DFT results

[rev-vdW-DF2] ordered Ge0.875Si0.125C (space group R3m), at a pressure of 1.5 GPa: mean atomic volume = 12.3 A^3/atom
[DFT-PBEsol] Ag3 Al1 (space group Pm-3m): mean atomic volume = 16.2 A^3/atom
[PET-OMat-S (machine-learned potential)] chalcopyrite-type CuPN2, +1.6% (100) biaxial strain: mean atomic volume = 9.9 A^3/atom
[DFT-PBEsol] cubic PbHfO3: mean atomic volume = 13.9 A^3/atom [experiment: PbHfO3 (Pbam): volume = 14.12 Å³/atom (diffraction)]
[DFT-PBEsol] Hg1 In1 La1 S3 (space group Cmcm), uniaxial [100] strain of -1%: mean atomic volume = 27.0 A^3/atom
[DFT-r2SCAN] Fe1 O8 Sn2 Ta1 (space group Immm) (remark: not the ground state): mean atomic volume = 11.6 A^3/atom
[DFT-r2SCAN] Ru2 Sc1 Ti2 V2 Zr1 (space group P-4m2): mean atomic volume = 16.5 A^3/atom
[DFT-PBEsol] Hf1 Mn2 Ni9 (space group P4/mmm), uniaxial [100] strain of +0.75%: mean atomic volume = 11.4 A^3/atom
[r2SCAN+rVV10] Au1 Mg1 Si2 Sr1 (space group I-4m2): mean atomic volume = 20.2 A^3/atom
[CHGNet 0.3.0 (machine-learned potential)] ordered Al0.5Ga1.5O3 (space group R3): mean atomic volume = 9.7 A^3/atom
[rVV10] C16H8N2 (space group P-1) (remark: doubtful: the cell isn't fully relaxed): mean atomic volume = 10.1 A^3/atom [experiment: volume = 10.38 Å³/atom (103 K, diffraction)]
[DFT-PBEsol] Mn6 S4 Se1 Te1 (space group Cm), uniaxial [001] strain of +0.5% (remark: not the ground state): mean atomic volume = 22.3 A^3/atom
[r2SCAN+D3(BJ)] C6H9FO4 (space group P212121), at 4 GPa: mean atomic volume = 7.3 A^3/atom [experiment: C6H9FO4 (P212121) at ambient pressure: volume = 8.98 Å³/atom (150 K, diffraction)]
[SevenNet-0 (machine-learned potential)] C1 N1 Nb1 W1 (space group P3m1): mean atomic volume = 11.1 A^3/atom
[DFT-r2SCAN] Pb4 S5 Sn1 (space group R-3m): mean atomic volume = 26.2 A^3/atom
[DFT-r2SCAN] As2 Cd1 Sn1 (space group Cm): mean atomic volume = 28.7 A^3/atom
[DFT-HSE06] Au1 In4 Pd1 (space group P4/mmm): mean atomic volume = 22.7 A^3/atom
[MACE-MPA-0 (machine-learned potential)] K2 O7 Sb2 Sr1 (space group I4/mmm): mean atomic volume = 15.0 A^3/atom
[PET-OMat-S (machine-learned potential)] Co3 Ge1 Ni3 Si5 (space group Pmm2), -1.5% (001) biaxial strain: mean atomic volume = 11.5 A^3/atom
[PET-OMat-S (machine-learned potential)] Ag3 Ge1 La3 Si2 (space group P-62m): mean atomic volume = 23.3 A^3/atom
[DFT-PBEsol] Te1 Ti3 (space group Pm-3n), uniaxial [001] strain of +1%: mean atomic volume = 16.9 A^3/atom
[DFT-PBEsol] S1 Se3 Si1 Sn2 (space group Cm), Cm atomic arrangement with 33% mixed pairs: mean atomic volume = 27.9 A^3/atom
[DFT-PBEsol] F6 Pb1 Rb1 Rh1 (space group F-43m), at a pressure of 4 GPa: mean atomic volume = 13.6 A^3/atom
[DFT-r2SCAN] Cs2 Ni1 Rh1 S4 (space group P2/c): mean atomic volume = 22.3 A^3/atom